Zr2Ni (I4/mcm): calculated and measured properties

Band gap
- experiment: 0 eV (a metal, no gap)
- calculated, GGA-PBEsol: 0.00 eV
- calculated, RPBE: 0.00 eV
- calculated, TPSS: 0.00 eV
- calculated, r²SCAN: 0.00 eV
- calculated, GGA-PBE: 0.00 eV
- calculated, WC: 0.00 eV
- calculated, SCAN: 0.00 eV
- calculated, PW91: 0.00 eV
- calculated, DFT-LDA: 0.00 eV
- calculated, AM05: 0.00 eV
- calculated, LDA (VWN): 0.00 eV
- calculated, optB88-vdW: 0.00 eV

Volume
- experiment: 18.32 Å³/atom (diffraction)
- experiment: 18.47 Å³/atom (diffraction)
- calculated, PET-OMat-S (machine-learned potential): 18.45 Å³/atom
- calculated, r²SCAN: 18.29 Å³/atom
- calculated, PW91: 18.36 Å³/atom
- calculated, PET-OMAD-S (machine-learned potential): 17.67 Å³/atom
- calculated, GGA-PBE: 18.45 Å³/atom
- calculated, SCAN: 18.08 Å³/atom
- calculated, DFT-LDA: 17.2 Å³/atom
- calculated, GGA-PBEsol: 17.69 Å³/atom
- calculated, SevenNet-l3i5 (machine-learned potential): 18.53 Å³/atom
- calculated, PET-MAD-S 1.6 (machine-learned potential): 18.54 Å³/atom
- calculated, EAM (force field): 17.78 Å³/atom
- calculated, optB88-vdW: 18.15 Å³/atom
- calculated, MACE-MPA-0 (machine-learned potential): 18.7 Å³/atom

Density
- experiment: 7.234 g/cm³ (single crystal, 293 K)
- calculated, DFT-LDA: 7.757 g/cm³
- calculated, GGA-PBEsol: 7.546 g/cm³